formula, space group, system, experiment, functional, remark, result
Lu6TeO12, R-3, -, -, MACE-MPA-0 (machine-learned potential), -, atomic volume 12.9 Å^3/atom
barium bismuth oxide Ba2Bi2O5, P21/c, -, -, LDA, doubtful: it includes the strain energy of another functional's geometry, E_form -2.18 eV atom⁻¹
lead strontium titanium oxide PbSrTi2O6, P4/mmm, at p = 2 GPa, -, PET-OMat-S (machine-learned potential), -, atomic volume 12.2 Å^3/atom
intermetallic NbRu4Al3, P4/mmm, -, -, HISS, -, calculated band gap Eg 0.00 eV
magnesium mercury zinc telluride MgHg2ZnTe4, R3m, -, -, MACE-MPA-0 (machine-learned potential), -, E_form -0.43 eV atom⁻¹
C20H14N4, P-1, -, -, PBEsol+D3(BJ), -, calculated minimum direct band gap 2.094 eV
tetragonal CaTiO3, I4/mcm, -, "volume = 11.76 Å³/atom (298 K, diffraction)", rigid-ion Morse (force field), -, atomic volume 11.3 Å^3/atom
La3Sn4Ge2, C2/m, -, -, LDA, -, E_form -0.60 eV atom⁻¹
NbAg3Se3Te, R3m, -, -, HSE06, -, atomic volume 31.5 Å^3/atom
intermetallic CeNiAlSn3, Cmcm, -, -, MACE-MPA-0 (machine-learned potential), -, isotropic shear modulus μ (Hill approximation) 25.05 GPa; modulus of elasticity (Hill average) 66.79 GPa; ν (Hill average) 0.333; longitudinal sound speed in the polycrystalline material 3.711 km/s; transverse acoustic velocity vT in polycrystalline form 1.856 km/s; ΘD (elastic) 220.7 K
francium potassium manganese fluoride FrKMnF5, Pmmm, -, -, HSE06, -, bulk modulus 22 GPa
intermetallic CoIn2Ni9, P4/mmm, -, -, r2SCAN, -, density of states within about 0.4 eV of the Fermi energy 0.852 states/eV per atom; spin polarization around the Fermi energy -63.47 %; maximum spin magnetic moment on a single atom 2.156 μB
SnTi4C2Se, P-6m2, -, -, PET-OMAD-S (machine-learned potential), without LO-TO splitting, highest phonon wavenumber at q = 0 (without LO–TO splitting) 606 1/cm
In3B2As2Sb3, R3m, -, -, r2SCAN, -, density of states within about 0.2 eV of the Fermi energy 0.195 states/eV per atom
Sc6S2OSe6, Imm2, -1.2% biaxial strain in the (001) plane, -, HSE06, -, atomic volume 31.8 Å^3/atom
KBi2NbSe6, C2/m, -, -, HSE06, -, calculated band gap Eg 0.63 eV
V2Sn3Te10, C2/m, -, -, rVV10, -, atomic volume 30.7 Å^3/atom
intermetallic Ta2Ni5Pd5, Pmmm, [010] axis strained uniaxially by -2%, -, PET-OMat-S (machine-learned potential), -, atomic volume 13.7 Å^3/atom
intermetallic MoPd4Ag, Pmmm, -, -, BEEF-vdW, -, density of states within about 0.2 eV of the Fermi energy 0.624 states/eV per atom
intermetallic MgLa2Cu3Al4, P-4m2, -3.6% biaxial strain parallel to (100), -, r2SCAN, -, atomic volume 19.0 Å^3/atom
barium calcium antimonide Ba2CaSb2, P-3m1, -, -, PET-OMat-S (machine-learned potential), -, isotropic shear modulus μ (Hill approximation) 7.65 GPa; modulus of elasticity (Hill average) 20.86 GPa; elastic tensor component C11 36.95 GPa; elastic tensor component C12 25.41 GPa; elastic tensor component C13 16.62 GPa; elastic tensor component C33 39.15 GPa
intermetallic Ba4Pt, Pm-3m, -, -, MACE-MPA-0 (machine-learned potential), -, atomic volume 53.0 Å^3/atom
MgCdZn2S4, I-4m2, -, -, MACE-MPA-0 (machine-learned potential), without LO-TO splitting, highest phonon wavenumber at q = 0 (without LO–TO splitting) 279 1/cm
PdAu5Ni4, Cmmm, -, -, PBEsol, without LO-TO splitting, highest phonon wavenumber at q = 0 (without LO–TO splitting) 235 1/cm